Calculated properties

At the PET-OMAD-S+D3(BJ) (machine-learned potential) level, WSeS (Cm) ((001)-plane biaxial strain: +1%) shows a V/N of 18.0 Å^3/atom. According to PBE, trigonal Te (P3221) (+1.2% uniaxial strain along [0001]) has a V/N of 35.1 Å^3/atom. Measurements on unstrained Te (P3221) find a volume of 33.77 Å³/atom (diffraction). According to PET-OMat-S (machine-learned potential), BaMnSb2 (I4/mmm) has a V/N of 30.5 Å^3/atom. In the lab, it shows a volume of 31.22 Å³/atom (diffraction). At the PBEsol level, Ru3Si2 (P-6m2) shows a V/N of 14.4 Å^3/atom. At the SCAN level, MnCo (Pm-3m) ((111)-plane biaxial strain: -3%) shows a V/N of 10.9 Å^3/atom. At the LDA level, L12 LuAl3 (Pm-3m) shows a V/N of 17.3 Å^3/atom. According to PET-OMAD-S+D3(BJ) (machine-learned potential), Ga3As2Bi (I-4m2) has a V/N of 24.6 Å^3/atom. At the PET-OMat-S (machine-learned potential) level, Ag2ZnO2 (P2_1/c) ((100)-plane biaxial strain: +2%) shows a V/N of 15.2 Å^3/atom. At the PBEsol level, NaNbS2 (P6_3/mmc) ((10-10)-plane biaxial strain: +1.5%) shows a V/N of 18.0 Å^3/atom. In experiments on unstrained NaNbS2 (P63/mmc), the volume is 17.81 Å³/atom (diffraction). According to PBE, MnFePd3Ni3 (P-4m2) (-0.5% [110] uniaxial strain) has a V/N of 13.1 Å^3/atom. According to PBE, ZnZr2 (I4/mmm) has a V/N of 20.4 Å^3/atom. At the PBEsol level, Li2BC2 (I4/mmm) shows a V/N of 9.5 Å^3/atom. At the PBEsol level, PdAu (R-3m) shows a V/N of 15.7 Å^3/atom. At the r2SCAN level, Hf3TiNb2N6 (C2/m) (-3% uniaxial strain along [001]) shows a V/N of 10.8 Å^3/atom. According to SCAN, Hf2TiRuN4 (Pmmm) has a V/N of 10.6 Å^3/atom. According to PET-OMat-S (machine-learned potential), Co4GeSi3 (P2_1) (+0.5% [001] uniaxial strain) has a V/N of 11.3 Å^3/atom. According to PBEsol+D3(BJ), GaAl2P2As (P3m1) has a V/N of 20.8 Å^3/atom. According to LDA, Si (Ia-3) has a V/N of 17.9 Å^3/atom. In the lab, Si (Ia-3) shows a volume of 18.26 Å³/atom (diffraction). At the optB88-vdW level, CoAl2Ni (Cm) shows a V/N of 12.2 Å^3/atom. According to PBE, SrGe2 (I4/mmm) has a V/N of 29.7 Å^3/atom. Experimentally, SrGe2 (P-3m1) has a volume of 25.11 Å³/atom (diffraction). At the optB88-vdW level, zinc-blende TaN (F-43m) shows a V/N of 13.3 Å^3/atom. Experimentally, TaN (P6/mmm) has a volume of 11.31 Å³/atom (diffraction). At the SevenNet-0 (machine-learned potential) level, CoPt2Ni2Si4 (P3m1) (-0.5% [0001] uniaxial strain) shows a V/N of 14.1 Å^3/atom. According to PBE, PdPtGeSi (Pm) ((100)-plane biaxial strain: -3%) has a V/N of 15.6 Å^3/atom. At the MACE-MPA-0 (machine-learned potential) level, K4CdP2 (R-3m) (+2% uniaxial strain along [0001]) shows a V/N of 36.3 Å^3/atom.